DFT results

| formula | symmetry | case | functional | remark | result | measured |
|---|---|---|---|---|---|---|
| RhAl2Sc | P4/mmm | - | GGA-PBEsol | doubtful: the cell and its end members may not have kept one structure | mixing energy relative to ScRh3 and ScAl3 in the Pm-3m structure -137.6 meV atom⁻¹ | - |
| Ge3Si | P-4m2 | +3% biaxial strain in the (001) plane | r²SCAN | - | energy relative to the unstrained structure 17.70 meV atom⁻¹; average in-plane stress (σxx + σyy)/2 (tensile > 0) 4.170 GPa | - |
| zinc-blende beryllium selenide | F-43m | - | PET-OMAD-S (machine-learned potential) | - | longitudinal sound velocity vl (polycrystalline) 5.773 km/s; transverse wave speed cT in a polycrystalline solid 3.443 km/s; Debye temperature ΘD from the average sound velocity 442.2 K | - |
| HgZn3S4 | P-43m | - | Stillinger-Weber (force field) | - | average volume per atom 21.2 Å³ per atom | - |
| CuAl2-type In2Cu | - | - | GGA-PBEsol | - | average volume per atom 19.1 Å³ per atom | - |
| antifluorite dipotassium selenide | Fm-3m | - | vdW-DF-C09 | - | G_Hill 8.21 GPa; E_Hill 21.52 GPa; C11 32.07 GPa; C12 12.41 GPa; C44 7.27 GPa | - |
| BeTe | F-43m | - | GGA-PBEsol | without LO-TO splitting | top zone-centre optical mode 472 cm⁻¹ | BeTe (F-43m): highest zone-centre phonon 461 cm⁻¹ (film, Raman scattering) |
| InSc3B | Pm-3m | on the lattice of Sc3InN | PET-OMat-S (machine-learned potential) | - | lowest optical phonon frequency at Γ (imaginary shown as negative) 137.2 cm⁻¹ | - |
| LaS | P63/mmc | - | GGA-PBEsol | - | mean Fermi velocity ⟨vF⟩ 3.752 10⁵ m/s | - |
| AlIn2N3 | P-3m1 | +3% shear strain between [0001] and [11-20] | GGA-PBEsol | - | computed bandgap energy 1.12 eV | - |
| Nb2HfZrN4 | P-6m2 | - | GGA-PBEsol | without LO-TO splitting | top zone-centre optical mode 653 cm⁻¹ | - |
| diamond (carbon) | - | +1.6% biaxial strain in the (001) plane, other dimensions held | GW (G0W0 from PBE) | - | computed bandgap energy 5.00 eV | unstrained C (diamond, Fd-3m): band gap 5.5 eV (bulk) |
| fcc calcium metal | - | -4.5% biaxial strain in the (001) plane, other dimensions held | r²SCAN | - | product of resistivity and electron mean free path in the ab plane 12.85 10⁻¹⁶ Ω m²; ρλ figure of merit for c-axis transport 13.08 10⁻¹⁶ Ω m²; energy relative to the unstrained structure 22.74 meV atom⁻¹; average in-plane stress (σxx + σyy)/2 (tensile > 0) -2.052 GPa | - |
| PtPbSeTe | R3m | - | GGA-PBEsol | - | computed bandgap energy 0.00 eV | - |
| 4H-germanium | - | - | GGA-PBEsol | without LO-TO splitting | top zone-centre optical mode 283 cm⁻¹ | Ge (Fd-3m): highest zone-centre phonon 301 cm⁻¹ (Raman spectroscopy) |
| pyrite iron disulphide | Pa-3 | at 5 GPa | GGA-PBE | - | average volume per atom 12.9 Å³ per atom | FeS2 (Pa-3) at ambient pressure: volume 13.24 Å³/atom (diffraction) |